Computed values

LiNH2 in I-4 was studied in r2SCAN+D3, where its cell volume per atom equals 7.5 Å³/atom. Experimentally, LiNH2 (I-4) has a volume of 8.13 Å³/atom (diffraction).

Within r2SCAN meta-GGA, InAlSiO4 in Pna21 is found to have a cell volume per atom of 15.2 Å³/atom.

Within r2SCAN meta-GGA, MgAl in Pm-3m, No. 221 is found to have a cell volume per atom of 18.8 Å³/atom.

Within r2SCAN meta-GGA, LiNiRuGe in P42/mmc, No. 131 is found to have a cell volume per atom of 11.9 Å³/atom.

Cs3NiGe4 in Pmmn was studied in r2SCAN+rVV10, where its cell volume per atom equals 33.8 Å³/atom.

Within r2SCAN+rVV10, AgGaTe2 in I-42d is found to have a cell volume per atom of 30.1 Å³/atom. Measurements on it find a volume of 29.51 Å³/atom (diffraction).

Within r2SCAN meta-GGA, YRhSe3 in Cmcm, No. 63 is found to have a cell volume per atom of 20.6 Å³/atom.

BaAu4 in Cmcm, No. 63 was studied in DFT (PBE), where its cell volume per atom equals 25.0 Å³/atom.

CaCu4Be in P-6m2, No. 187 was studied in r2SCAN meta-GGA, where its cell volume per atom equals 14.2 Å³/atom.

NaScCr2O8 in I-4m2, No. 119 was studied in r2SCAN meta-GGA, where its cell volume per atom equals 12.1 Å³/atom.

Within r2SCAN meta-GGA, Mg2PdIn2 in P4/mmm is found to have a cell volume per atom of 20.5 Å³/atom.

Li2NiGe2 in I41/amd, No. 141 was studied in r2SCAN meta-GGA, where its cell volume per atom equals 14.2 Å³/atom.

Y2SiI in R-3m was studied in r2SCAN meta-GGA, where its cell volume per atom equals 28.6 Å³/atom.

Within r2SCAN meta-GGA, Lu2IrGeTe in R3m, No. 160 is found to have a cell volume per atom of 23.3 Å³/atom.

MgGeN2 in Pmc21 was studied in r2SCAN+rVV10, where its cell volume per atom equals 11.6 Å³/atom.

Within r2SCAN+rVV10, sodium hexachloroplumbate(IV) in P-31m, No. 162 is found to have a cell volume per atom of 25.5 Å³/atom.

Within r2SCAN+U, cobalt(II) antimonate in P-31m, No. 162 is found to have a cell volume per atom of 11.6 Å³/atom. In the lab, CoSb2O6 (P42/mnm) shows a volume of 11.14 Å³/atom (diffraction).

Within r2SCAN meta-GGA, KNbWO6 in R3m is found to have a cell volume per atom of 13.5 Å³/atom.

Within HSE06+D3, aluminum trihydride in P63/mmc, No. 194 is found to have a cell volume per atom of 9.5 Å³/atom. When AlH3 (Pnnm) is measured, the volume is 9.52 Å³/atom (293 K, diffraction).

beta1-Cu3Al in Fm-3m, No. 225 was studied in r2SCAN meta-GGA, where its cell volume per atom equals 12.1 Å³/atom.

Within HSE06+D3, Na3AlP2 in Ibam, No. 72 is found to have a cell volume per atom of 20.4 Å³/atom. In the lab, it shows a volume of 22.63 Å³/atom (diffraction).

AlCH in P4/nmm, No. 129 was studied in r2SCAN+rVV10, where its cell volume per atom equals 10.8 Å³/atom.

K2In2SnO6 in C2/m was studied in HSE06 hybrid DFT, where its cell volume per atom equals 15.5 Å³/atom.

Within r2SCAN meta-GGA, Nb9S in Amm2, No. 38 is found to have a cell volume per atom of 17.6 Å³/atom.

ClO2F7 in C2, No. 5 was studied in r2SCAN+rVV10, where its cell volume per atom equals 13.7 Å³/atom.

HgCdPCl in C2/m, No. 12 was studied in r2SCAN+rVV10, where its cell volume per atom equals 24.1 Å³/atom.

Within r2SCAN meta-GGA, Zr3ReIn2 in P4/mmm, No. 123 is found to have a cell volume per atom of 20.9 Å³/atom.

CsNbB2O6 in Pmn21 was studied in r2SCAN+rVV10, where its cell volume per atom equals 14.5 Å³/atom. Measurements on it find a volume of 14.58 Å³/atom (diffraction).

Within r2SCAN+rVV10, TaNbCl8 in C2, No. 5 is found to have a cell volume per atom of 24.3 Å³/atom.

sodium acid fluoride in Pnnm, No. 58 was studied in r2SCAN meta-GGA, where its cell volume per atom equals 10.9 Å³/atom. Experiment gives NaHF2 (R-3m) a volume of 11.98 Å³/atom (diffraction).

Within r2SCAN meta-GGA, CoNiBe3 in I4mm, No. 107 is found to have a cell volume per atom of 8.4 Å³/atom.

Within r2SCAN+rVV10, TlBi(IO3)4 in P21212, No. 18 is found to have a cell volume per atom of 15.5 Å³/atom.